First-principles data

According to GGA-PBEsol, MoFe$_2$B$_4$ (space group Immm, orthorhombic) (-0.5% axial strain in the [010] direction) has a cell volume per atom of 8 Å³ per atom. In the lab, unstrained MoFe2B4 (Immm) shows a volume of 8.47 Å³/atom (diffraction).

According to GGA-PBE, cobalt aluminide (CoAl) (space group P2/m, monoclinic) has a net magnetization of 0.2 Bohr magnetons per atom.

At the TPSS level, FeCo$_4$Ni$_3$ (space group P3m1, trigonal) (+5.4% shear deformation between [11-20] and [1-100]) shows a net magnetization of 1.4 Bohr magnetons per atom.

According to EAM (force field), Fe$_7$Co (space group C2/m, monoclinic) (+3% axial strain in the [001] direction) has a strain energy per atom of 8.421 meV atom⁻¹ and an axial stress under uniaxial loading (tensile positive) of 7.317 GPa.

According to HSE, Cs4P2S5 (space group Cm) has a calculated E$_{gap}$ of 3.0 eV.

According to DFT-LDA, GeCr$_2$SiS$_6$ (space group R3, rhombohedral) (remark: not the ground state) has a net magnetization of 0.6 Bohr magnetons per atom.

According to PET-MAD-S 1.6 (machine-learned potential), rock-salt RbCl (space group Fm-3m) (-1.5% biaxial strain in the (001) plane) has a strain energy per atom of 2.325 meV atom⁻¹ and a ⟨σ$_∥$⟩ (tension positive) of -0.727 GPa.

According to optB86b-vdW, Co$_2$Ag$_2$AlAs (space group P3m1, trigonal) (+4.5% axial strain in the [0001] direction) has a density of states N(E) averaged over approximately E$_F$ ± 0.2 eV of 0.669 states/eV per atom, a largest local magnetic moment (spin contribution) of 0.000 Bohr magnetons, a strain energy per atom of 5.300 meV atom⁻¹ and an axial stress under uniaxial loading (tensile positive) of 2.552 GPa.

At the GGA-PBEsol level, IrCuAl$_6$ (space group P-6m2, hexagonal) (external pressure of 2.5 GPa) shows a cell parameter a of 4.275 Å, a c of 7.548 Å, a density of 5.805 g/cm³ and an average distance from each atom to its closest neighbor of 2.468 Å.

At the SevenNet-l3i5+D3(BJ) (machine-learned potential) level, ScCdInO$_4$ (space group R3m, rhombohedral) shows a bulk modulus K of 138 GPa.

At the PET-OMAD-S (machine-learned potential) level, CdBe$_4$S$_5$ (space group R3m, rhombohedral) shows a formation enthalpy of -0.9 eV atom⁻¹.

According to revPBE, Si$_5$Ge$_3$ (space group P-43m, cubic) (ε$_{biax}$ = +2.4% in the (111) plane) has an electron band mass of 0.14 mₑ.